DFT results

| crystal | space group | theory | remark | energy of formation [eV per atom] | experiment |
|---|---|---|---|---|---|
| ordered GaTe0.5Se0.5 | P3m1, trigonal | PBE+D3(BJ) | - | -0.41 | - |
| LiPbH3 | Pm-3m | PET-MAD-S 1.6 (machine-learned potential) | - | 0.19 | - |
| gamma-Ge3N4 | Fd-3m | DFT-PBEsol | doubtful | -0.12 | Ge3N4 (phase not stated): formation enthalpy -15.1 kcal/mol (298 K) |
| YNiAl | P-62m | DFT-PBE | - | -0.61 | - |
| beta-diniobium nitride | P-31m, trigonal | DFT (LDA) | doubtful: it includes the strain energy of another functional's geometry | -1.24 | formation enthalpy -255.6 kJ/mol (298.15 K, combustion bomb calorimetry) |
| ordered In0.5Ga0.5As | P4/mmm, tetragonal | LAK | doubtful: it includes the strain energy of another functional's geometry | 0.28 | - |
| Al4Ta3C6 | R-3m, rhombohedral | DFT-PBEsol | - | -0.31 | - |
| Sr2ZrPbO6 | P4/mmm | DFT-PBE | - | -2.45 | - |
| SnSrTi2O6 | Amm2, orthorhombic | DFT-PBE | - | -2.73 | - |
| Ru2CoPdSi8 | P2/m, monoclinic | PET-OMat-S (machine-learned potential) | - | -0.33 | - |
| SnSi5 | I-4m2, tetragonal | WC | - | 0.09 | - |
| Nb4CP3 | P3m1, trigonal | DFT-r2SCAN | - | -0.76 | - |
| ordered AlP0.5Sb0.5 | F-43m, cubic | rSCAN | doubtful: it includes the strain energy of another functional's geometry | -0.44 | - |
| Mg2SnSe3 | Immm, orthorhombic | MACE-MPA-0+D3(BJ) (machine-learned potential) | - | -0.98 | - |
| Pb2SiN4 | Imma, orthorhombic | MACE-MPA-0 (machine-learned potential) | - | 0.31 | - |
| Nb2VCo9 | P63mc, hexagonal | DFT-PBE | - | -0.05 | - |